Simulation summary

## Sn2MnTe4 (space group C2/m, No. 12), (100) slab, film 13.5 angstroms in thickness
LDA results
average DOS within approximately ±0.2 eV of the Fermi level: 0.424 states/eV per atom
spin polarisation of the electronic states near the Fermi level: 30.10 %
highest spin moment of any atom: 3.499 μB

## Ge6Si5C (space group Pm)
PBEsol results
average DOS within approximately ±0.4 eV of the Fermi level: 0.082 states/eV per atom

## LiNbFeSn (space group F-43m, No. 216), Os_Fe, 1 in every 8 substituted
LDA results
calculated largest spacing between adjacent energy levels near the Fermi level: 0.540 eV
calculated energy gap between occupied and unoccupied states: 0.540 eV

## MAX-phase V2GaC, Ta_V, Ta doping level: 25%
HSE06 results
average DOS within approximately ±0.4 eV of the Fermi level: 0.398 states/eV per atom

## TeSe2 (space group C2, No. 5), free-standing 2D crystal, 1L nanosheet
r2SCAN+D3(BJ) results
hole effective mass (harmonic mean over directions): 0.951 m_e

## Ti4C2SSe (space group P-6m2, No. 187), (11-20) slab, film 8.0 angstroms in thickness
PBEsol results
average DOS within approximately ±0.2 eV of the Fermi level: 0.543 states/eV per atom

## Cu2GaAlO4 (space group Pmma, No. 51), Cu_Ga^{0}, 32-atom supercell
PBEsol results
remark: doubtful: the moment doesn't fit the electron count, so bands are partly filled on this k-mesh
net magnetic moment of the simulation cell (spin only): 1.827 μB
highest spin moment of any atom: 0.765 μB

## PtAu (space group Cmmm), (100) surface, 6.9 Å film
LDA results
surface energy per unit area: 2.48 J/m^2

## TiPtAu (space group I4mm, No. 107), Ti_Au^{0}, 27-atom supercell
vdW-DF-cx results
average DOS within approximately ±0.4 eV of the Fermi level: 0.700 states/eV per atom

## Ir2CoAl4 (space group R-3m), neutral Al interstitial, 28-atom cell
mBEEF results
average DOS within approximately ±0.4 eV of the Fermi level: 0.423 states/eV per atom

## La6ZnBi2 (space group P-62m)
r2SCAN+D3(BJ) results
average DOS within approximately ±0.2 eV of the Fermi level: 1.330 states/eV per atom

## WCo2Al (space group P4/mmm), (110) surface, 7.6 Å film
PBEsol results
electron work function: 4.84 eV

## Pt2Fe3Si2 (space group C2/m, No. 12)
AM05 results
average DOS within approximately ±0.4 eV of the Fermi level: 0.823 states/eV per atom
spin polarisation of the electronic states near the Fermi level: -50.62 %
highest spin moment of any atom: 2.264 μB

## Ti10Si7 (space group P-31m, No. 162)
HSE06 results
average DOS within approximately ±0.4 eV of the Fermi level: 0.476 states/eV per atom

## Sr3Nb2O7 (space group I4/mmm, No. 139)
optB88-vdW results
average DOS within approximately ±0.4 eV of the Fermi level: 0.231 states/eV per atom

## CaVO2 (space group C2/m, No. 12), Nb_V, 1 in every 8 substituted
PBEsol results
remark: doubtful: the moment doesn't fit the electron count, so bands are partly filled on this k-mesh
net magnetic moment of the simulation cell (spin only): 1.458 μB
highest spin moment of any atom: 2.044 μB

## Pt4SSe5Te2 (space group P3m1, No. 156), Cl_Se (site 1 of 5), 1 in every 15 substituted
r2SCAN+rVV10 results
unit-cell parameter a: 3.805 Å
c: 20.47 Å
doped-site bond distance d_avg, averaged over the 3 nearest neighbours: 2.599 Å
change in average atomic volume: -0.020 %

## Cd4HgTe5 (space group Cm, No. 8)
r2SCAN results
calculated largest spacing between adjacent energy levels near the Fermi level: 0.785 eV
calculated energy gap between occupied and unoccupied states: 0.785 eV
observed: Cd4HgTe5 (alloy, F-43m): band gap = 1.05 eV (300 K, optical transmission)

## Ti4V2C3N3 (space group P4mm, No. 99), Cr_V (next to 4 C and 2 N), 1 in every 8 substituted
PBEsol results
remark: doubtful: the cells may differ in a second way, such as a distortion that only some of them made, so their differences needn't come from the stated change
unit-cell parameter a: 2.955 Å
c: 12.65 Å
doped-site bond distance d_avg, averaged over the 6 nearest neighbours: 2.091 Å
change in average atomic volume: -0.094 %

## Ta2WMoSe8 (space group P-6m2, No. 187), P_Se (site 2 of 4), 1 in every 32 substituted
rMS-RPBEl results
remark: doubtful: the cells may differ in a second way, such as a distortion that only some of them made, so their differences needn't come from the stated change
average DOS within approximately ±0.4 eV of the Fermi level: 0.416 states/eV per atom

## UPt2Si2 (space group Fmmm, No. 69), Lu_U, 1 in every 6 substituted
PBEsol results
substitutional energy: -1.39 eV

## Pd2Si (space group P31m), Cd substituting for Pd (11-fold site), 1 in 18
PBEsol results
average DOS within approximately ±0.4 eV of the Fermi level: 0.160 states/eV per atom

## HfTaNb (space group P3m1, No. 156), (11-20) slab, film 4.7 angstroms in thickness
HSE06 results
electron work function: 4.41 eV

## TaSn2PtSe8 (space group P3m1, No. 156), S_Se (site 5 of 8), 1 in every 32 substituted
r2SCAN+rVV10 results
unit-cell parameter a: 3.710 Å
c: 24.21 Å
doped-site bond distance d_avg, averaged over the 3 nearest neighbours: 2.417 Å
change in average atomic volume: -0.454 %